Simulation summary

Formula & Symmetry & Functional & Volume [Å³/atom] & experimental value \\
\hline
KAgMnCl$_4$ & P2$_1$/m, no. 11 & r2SCAN+U+rVV10 & 25.5 & - \\
calcium bromide chloride (CaBrCl) & P2$_1$/m, no. 11 & r2SCAN+rVV10 & 30.2 & - \\
PdPt14Zn & Amm2 & r2SCAN & 15.2 & - \\
Ti$_3$Bi & Cmcm, no. 63 & r2SCAN & 18.8 & - \\
Na$_3$Li$_3$Ti$_2$F$_{12}$ & P-1, no. 2 & r2SCAN+U & 11.9 & Na3Li3Ti2F12 (Ia-3d): volume = 12.20 Å³/atom (diffraction) \\
La$_4$SnAs$_2$Se & P2/m, no. 10 & r2SCAN+rVV10 & 30.6 & - \\
Bi3ScMo2O12 & C2/c & r2SCAN & 14.1 & - \\
BaNiZn$_2$ & Cmcm, no. 63 & r2SCAN & 21.5 & - \\
Pd$_3$Cu$_4$Au & P4/mmm, no. 123 & r2SCAN & 13.5 & - \\
WF6 & Pnma & r2SCAN+rVV10 & 13.5 & volume = 14.36 Å³/atom (diffraction) \\
TiIr2Zn & Fm-3m & r2SCAN & 14.1 & - \\
Ba4ZrAs4 & P42/nmc & r2SCAN+rVV10 & 35.2 & - \\
CsCuCl$_6$ & P-1, no. 2 & r2SCAN+rVV10 & 28.6 & - \\
Sr$_7$Bi$_3$N$_2$ & Cmmm, no. 65 & r2SCAN+rVV10 & 29.5 & - \\
PtTeS & C2/m & r2SCAN+rVV10 & 21.6 & - \\
Zr6SnO2F22 & P63mc & r2SCAN & 11.9 & - \\